First-principles data

Pb3SnTe4 (P4/mmm), under biaxial strain of +1.2% in the (001) plane by GFN1-xTB (tight binding) -> atomic volume 29.7 Å3/atom
ScAlN2 (P3m1), at 10 GPa by DFT (PBE) -> atomic volume 11.3 Å3/atom
Cd3SSeTe (P3m1), under biaxial strain of +1.5% in the (0001) plane by SCAN -> atomic volume 29.9 Å3/atom
SrAl2TiO6 (R32), at 1.5 GPa by MACE-MPA-0 (machine-learned potential) -> atomic volume 10.3 Å3/atom
Al2InGaO6 (R3), at 6 GPa by r²SCAN+rVV10 -> atomic volume 9.5 Å3/atom
InGaSSe (P-6m2), under biaxial strain of -1.5% in the (0001) plane by r²SCAN+D4 -> atomic volume 25.0 Å3/atom
Pb2HfRuO6 (P4/mmm), at 6 GPa by MACE-MPA-0 (machine-learned potential) -> atomic volume 13.2 Å3/atom
Mg3BiPAs2 (P-6m2) by DFT (PBEsol) -> atomic volume 29.1 Å3/atom
HfO2 (P42/nmc) by DFT (PBE) -> atomic volume 11.3 Å3/atom; vs experiment: HfO2 (P21/c): volume 11.53 Å³/atom (diffraction)
SrTl (Pm-3m), under biaxial strain of +1.2% in the (001) plane by MACE-MPA-0 (machine-learned potential) -> atomic volume 35.5 Å3/atom; vs experiment: unstrained SrTl (Pm-3m): volume 32.58 Å³/atom (diffraction)
GaPO4 (I-4), +1.2% uniaxial strain parallel to [110] by r2SCAN meta-GGA -> atomic volume 15.1 Å3/atom; vs experiment: unstrained GaPO4 (P3121): volume 12.74 Å³/atom (293 K, diffraction)
Fe2GeO (Cmmm) by DFT (PBE) -> atomic volume 12.5 Å3/atom
rhombohedral RbGeI3 (R3m), -1.5% biaxial strain in the (10-10) plane by PET-MAD-S 1.6 (machine-learned potential) -> atomic volume 43.1 Å3/atom; vs experiment: unstrained RbGeI3 (Pm-3m): volume 43.07 Å³/atom (diffraction)
TiS2 (I-42d) by PET-OMat-S+D3(BJ) (machine-learned potential) -> atomic volume 23.4 Å3/atom; vs experiment: TiS2 (C2/m): volume 39.12 Å³/atom (diffraction)
CdZn5S6 (Cm), +0.8% biaxial strain in the (100) plane by Stillinger-Weber (force field) -> atomic volume 20.8 Å3/atom
bcc Ti by DFT-LDA -> atomic volume 15.9 Å3/atom; vs experiment: volume 17.68 Å³/atom (298 K, diffraction)
Y2Sc2BN5 (I4/mmm) by DFT (PBE) -> atomic volume 12.5 Å3/atom
Na3AgFeO3 (Cc) by PBE+U -> atomic volume 16.1 Å3/atom
B20 CoSi (P213) by PET-MAD-S 1.6 (machine-learned potential) -> atomic volume 10.5 Å3/atom
TaNb3P4 (Cc), Cc ordering, 38% unlike pairs by DFT (PBE) -> atomic volume 16.0 Å3/atom
Ca2Si3C (R32), -1.2% uniaxial strain parallel to [1-100] by DFT (PBE) -> atomic volume 17.9 Å3/atom
Ga2PAs (P3m1), +1.6% biaxial strain in the (0001) plane by DFT (PBEsol) -> atomic volume 21.9 Å3/atom
Na3H6TaO7 (R3) by MACE-MPA-0 (machine-learned potential) -> atomic volume 10.4 Å3/atom
Mg2Ga2O5 (P21/m) by SevenNet-l3i5+D3(BJ) (machine-learned potential) -> atomic volume 12.0 Å3/atom
TaNb2CN2 (Immm), under biaxial strain of +3% in the (001) plane by MACE-MPA-0 (machine-learned potential) -> atomic volume 11.4 Å3/atom
Mg2Zn (P-62m) by MACE-MPA-0 (machine-learned potential) -> atomic volume 19.9 Å3/atom
HfSnS4 (Pmma) by DFT (PBE) -> atomic volume 25.7 Å3/atom
TiRhAl2 (I4/mmm) by SevenNet-0 (machine-learned potential) (remark: doubtful) -> atomic volume 14.9 Å3/atom
GaAlB2N4 (Amm2), +1% uniaxial strain parallel to [100] by vdW-DF-cx -> atomic volume 8.4 Å3/atom
WRu (P4/mmm) by r2SCAN meta-GGA -> atomic volume 14.7 Å3/atom
zinc-blende GaSb (F-43m) by DFT (PBE) -> atomic volume 30.0 Å3/atom
InN, under biaxial strain of +1% in the (10-10) plane by SevenNet-l3i5+D3(BJ) (machine-learned potential) -> atomic volume 16.0 Å3/atom; vs experiment: unstrained InN (P63mc): volume 15.39 Å³/atom (diffraction)